Simulation summary

Crystal & Space group & Theory & Result & observed \\
\hline
Y$_{4}$Ni$_{2}$InB$_{6}$ & R$\bar{3}$m, no. 166 & r2SCAN & calculated density 5.79 g/cc; formation energy ΔE$_{cp}$ relative to the most competing phases 42 meV atom⁻¹; cohesive energy 5.61 eV/atom; electronic density of states at the Fermi level N(E$_{F}$) 0.28 per eV per atom & - \\
MgP$_{2}$ & C2/m, no. 12 & r²SCAN+rVV10 & ω$_{p}$,min over all directions 0.68 eV; ħω_p (largest principal component) 6.39 eV; intraband plasma frequency for a-axis polarisation 3.49 eV; plasma energy along the b direction 6.39 eV; plasma frequency for light polarized along c 0.73 eV; rms Fermi velocity 7.61 10⁵ m/s & - \\
orthorhombic Zr$_{3}$N$_{4}$ & - & r²SCAN+rVV10 & cell volume per atom 12 Å3/atom & Zr3N4 (I-43d): volume = 10.94 Å³/atom (diffraction) \\
Ca2Pd3O8 & C2/m & r²SCAN+U & a-axis lattice thermal conductivity κ$_{lat}$ at 300 K (r2SCAN+U, phonon BTE) 12.08 W/(m·K); lattice thermal conductivity along the b axis at 300 K (BTE, r2SCAN+U) 21.44 W/(m·K); c-axis lattice thermal conductivity at 300 K from the Boltzmann transport equation with r2SCAN+U 21.27 W/(m·K); largest eigenvalue of κ$_{lat}$ (r2SCAN+U, phonon BTE, T = 300 K) 21.44 W/(m·K); Λ$_{50}$ (r2SCAN+U phonon BTE, 300 K) 73.1 nm; κ$_{l}$,avg (300 K, isotopically pure, BTE, r²SCAN+U) 18.41 W/(m·K) & - \\